{"compound": "W2Ga4Ge", "space_group": "No. 127", "method": "r2SCAN+rVV10", "formation energy from the elements [eV/atom]": 0.1}
{"compound": "rock-salt HgS", "space_group": "No. 225", "method": "DFT (r2SCAN)", "density [g/cm3]": 9.20, "E_coh [eV/atom]": 1.77, "DOS at the Fermi level [per eV per atom]": 0.51, "measured": "HgS (phase not stated): density 7.73 g/cm³, cohesive energy 391 kJ/mol (heats of formation)"}
{"compound": "ScTi2N3", "space_group": "No. 71", "system": "double counting: fixed, bands: r2scan, kelvin: 600, wavelength: 633", "method": "r2SCAN+DMFT at 600 K with no U on the anions and a fixed double counting", "paramagnetic gap from the DMFT optics calculation [eV]": 0.0, "R(633 nm) from DMFT [%]": 54, "α(633 nm) from DMFT [per μm]": 34.8, "DMFT optical spectral weight below 0.5 eV relative to band theory [%]": 90, "fraction of incident solar energy absorbed by the flat metal surface in DMFT [%]": 40, "light transmittance τ_v (metal film, thickness 10 nm, DMFT) [%]": 77}
{"compound": "Ca4FeO5", "space_group": "No. 12", "method": "PBEsol+U", "remark": "without LO-TO splitting", "highest phonon wavenumber at q = 0 (without LO–TO splitting) [cm⁻¹]": 471}
{"compound": "KVCl6", "space_group": "No. 15", "method": "hybrid DFT (HSE06)", "calculated smallest valence-to-conduction band separation at the same k-point [eV]": 1.77}
{"compound": "KLiMgSiS4", "space_group": "No. 29", "method": "r2SCAN+rVV10", "calculated smallest valence-to-conduction band separation at the same k-point [eV]": 3.86}
{"compound": "a-type KCuF3", "method": "hybrid DFT (HSE06)", "mean atomic volume [Å³ per atom]": 14, "measured": "volume 13.49 Å³/atom (diffraction)"}
{"compound": "GaSiAsSe", "space_group": "No. 186", "method": "r2SCAN+rVV10", "mean atomic volume [Å³ per atom]": 24}
{"compound": "YZr2Ni3InBi2", "space_group": "No. 44", "method": "hybrid DFT (HSE06)", "calculated smallest valence-to-conduction band separation at the same k-point [eV]": 0.44}
{"compound": "Tc2Os3C", "space_group": "No. 187", "method": "DFT (r2SCAN)", "TDDFT reflectance at 58.4 nm [%]": 39.8, "TDDFT reflectance at 30.4 nm [%]": 0.87, "attenuation length at a wavelength of 58.4 nm from time-dependent DFT [nm]": 3.8, "attenuation length at a wavelength of 30.4 nm from time-dependent DFT [nm]": 20.3}
{"compound": "SrY3Te3I2", "space_group": "P3m1", "method": "r2SCAN+rVV10", "shear modulus [GPa]": 13, "Young's modulus E [GPa]": 34}
{"compound": "NaYCd2S4", "space_group": "No. 164", "system": "(0001) surface plane", "method": "DFT (r2SCAN)", "surface energy σ [J m-2]": 0.5}
{"compound": "NaBiTe2", "space_group": "No. 227", "system": "temperature: 300", "method": "Boltzmann equation in r2SCAN+rVV10", "orientation-averaged phonon thermal conductivity at 300 K from r²SCAN Boltzmann transport calculations [W/(m·K)]": 1.19, "lowest directional κ_L at 300 K (r2SCAN, phonon BTE) [W/(m·K)]": 1.19, "ratio of κ_L in the most conductive direction to that in the least conductive at 300 K (Boltzmann transport, r²SCAN)": 1.00, "mean relative phonon linewidth at 300 K (BTE, r2SCAN) [%]": 4.24, "measured": "NaBiTe2 (alloy, Fm-3m): thermal conductivity 0.64 W/(m K) (300 K)"}
{"compound": "CuBe30BSe32", "space_group": "Pmm2", "method": "hybrid DFT (HSE06)", "formation energy from the elements [eV/atom]": -0.9}
{"compound": "Cs3AsTe4", "space_group": "No. 62", "system": "(230) surface plane", "method": "r2SCAN+rVV10", "surface energy σ [J m-2]": 0.3}
{"compound": "CsTl3Sn4S6", "space_group": "No. 2", "method": "r2SCAN+rVV10", "shear modulus [GPa]": 8, "Young's modulus E [GPa]": 21}
{"compound": "MgMoN2", "space_group": "No. 194", "method": "r2SCAN+rVV10", "bulk modulus [GPa]": 269}
{"compound": "Zr2NbVZn", "space_group": "No. 107", "method": "DFT (PBEsol)", "net spin moment [μ_B/atom]": 0.0}
{"compound": "Co4Sn3Ge3Te6", "space_group": "R-3", "method": "hybrid DFT (HSE06)", "calculated smallest valence-to-conduction band separation at the same k-point [eV]": 1.11}
{"compound": "ZnGaON", "space_group": "Pmc21", "method": "AMSET without the carriers' screening of phonons (r2SCAN's bands fitted to HSE06's, with spin-orbit coupling)", "fraction of electron scattering due to polar phonons in the pure crystal at 600 K [%]": 96, "best-to-worst-axis S²σ ratio at 600 K from AMSET, at the electron concentration that maximizes the best-axis S²σ": 1.1, "(S²σ)_max along the best-performing axis (n-type, T = 600 K, AMSET) [μW/(cm K²)]": 3.0, "electron conductivity σ_n at 600 K (10¹⁹ electrons/cm³, AMSET) [S/cm]": 89, "electron mobility at n = 10¹⁹ cm⁻³ and 600 K (AMSET) [cm² V⁻¹ s⁻¹]": 56}
{"compound": "MgMnF4", "space_group": "Cmmm", "method": "r2SCAN+U, quasi-harmonic to first order", "axial thermal expansivity d(ln c)/dT at 300 K from r2SCAN+U [×10⁻⁶ K⁻¹]": 14.2}
{"compound": "LiCu2VO4", "space_group": "No. 121", "system": "temperature: 600, bands: hse06, carriers: holes, doping: 19", "method": "strained cells' levels (r2SCAN, without spin-orbit coupling)", "hole deformation potential [eV]": 1.0}
{"compound": "Tl2BiSb", "space_group": "No. 225", "method": "DFT (r2SCAN)", "rms Fermi velocity [10⁵ m/s]": 11.42, "a-axis plasma frequency [eV]": 7.99, "b-axis plasma frequency [eV]": 7.99, "c-axis plasma energy ħω_p [eV]": 7.99}
{"compound": "LiVO2", "space_group": "No. 36", "method": "r2SCAN+U", "calculated E_g [eV]": 1.0}